When Li₂InAlSeS₃ (#1) is calculated with GGA-PBEsol, the static relative permittivity is 7.8.
When CaZn₄Se₄Te (#44) is calculated with r²SCAN, the static relative permittivity is 9.6.
We ran r²SCAN on Ba₂La₂O₂Se₂S (#12) and found that its static relative permittivity is 15.0.
When Sr₂AgO₂Cl (#166) is calculated with GGA-PBEsol, the static relative permittivity is 7.6.
We ran GGA-PBEsol on ordered AlP₀.₆As₀.₄ (#44) and found that its static relative permittivity is 10.9.
We ran GGA-PBEsol on Ba2Y2O5 (C2/m) (-4.5% uniaxial strain along [100]) and found that its static relative permittivity is 17.0.
We ran r2SCAN+D3(BJ) on SrIn₂SnO₆ (#148) and found that its static relative permittivity is 8.9.
We ran GGA-PBEsol on Cs₂Cd₂SnTe₄ (#12) and found that its static relative permittivity is 22.3.
When Mg4ZnS3Se2 (R3m) (+0.5% biaxial strain in the (0001) plane) is calculated with GGA-PBEsol, the static relative permittivity is 7.6.
When alpha-Li₂O ([001], [110] shear strain component = +2.25%) is calculated with GGA-PBEsol, the static relative permittivity is 7.5. In the lab, Li2O (Fm-3m) shows a static permittivity of 8.06 (by infrared reflectivity, on a single crystal).
We ran GGA-PBEsol on LiNbO3-type ZnTiO₃ (#161) ((0001)-plane biaxial strain: +3%, cell clamped out of plane) and found that its static relative permittivity is 46.6. Experimentally, unstrained ZnTiO3 (R-3) has a static permittivity of 21 (ceramic, microwave frequency).
We ran r²SCAN on ordered CaTe₀.₂₅Se₀.₇₅ (#166) (lattice parameters set to Sr₄TeSe₃ values) and found that its static relative permittivity is 18.7.
When ZnTe (F-43m) (-0.8% uniaxial strain along [111]) is calculated with r²SCAN, the static relative permittivity is 10.4. Experiment gives unstrained ZnTe (F-43m) a static permittivity of 10.1.
We ran r2SCAN+D3(BJ) on ScCuS₂ (#113) (remark: doubtful) and found that its static relative permittivity is 20.8.
When BaBSe₃ (#1) (lattice parameters set to BaBS₃ values) is calculated with r²SCAN, the static relative permittivity is 9.1.
When HgMoO₄ (#15) ((100)-plane biaxial strain: +2.4%, cell clamped out of plane) is calculated with GGA-PBEsol, the static relative permittivity is 12.7.
When Sc₃CuO₆ (#2) ((010)-plane biaxial strain: +3%, cell clamped out of plane) is calculated with GGA-PBEsol (remark: doubtful), the static relative permittivity is 23.7.
We ran LDA on Be4Se3O (P-43m) (-1% uniaxial strain along [110]) and found that its static relative permittivity is 9.4.
We ran r²SCAN on Pb₃CdSe₄ (#12) ((010) in-plane biaxial strain of -1.5%) (remark: doubtful) and found that its static relative permittivity is 109.9.
When KLi₂SbSe₄ (#121) is calculated with r²SCAN, the static relative permittivity is 8.0.
We ran r²SCAN on NaTlZnS₂ (#12) (lattice parameters set to NaTlCdS₂ values) and found that its static relative permittivity is 13.5.
When ordered MgSe₀.₄Te₀.₆ (#119) is calculated with r²SCAN, the static relative permittivity is 7.2.
When Ba₃GeS₅ (#215) is calculated with GGA-PBEsol, the static relative permittivity is 10.2.
When Cu2Al2S2TeSe (P1) is calculated with r²SCAN, the static relative permittivity is 9.0.
We ran GGA-PBEsol on ZnIn3AsTe4 (P1) (remark: doubtful) and found that its static relative permittivity is 14.8.
When CaAlPO (#186) is calculated with GGA-PBEsol, the static relative permittivity is 11.8.
We ran r²SCAN on ZnCd₂C₃N₆ (#12) ((010) in-plane biaxial strain of +2%) and found that its static relative permittivity is 17.5.
We ran r²SCAN on K₂H₆SiO₆ (#148) and found that its static relative permittivity is 5.9.
When Y₂SSeH₂ (#164) is calculated with GGA-PBEsol, the static relative permittivity is 15.0.
We ran r²SCAN on CsRbAs₂F₈ (#5) and found that its static relative permittivity is 5.8.
When Al₃GaSi₂O₁₀ (#34) is calculated with GGA-PBEsol, the static relative permittivity is 7.9.
We ran r2SCAN+D3(BJ)-ATM on BaCdH2O2F2 (Pm) and found that its static relative permittivity is 10.1.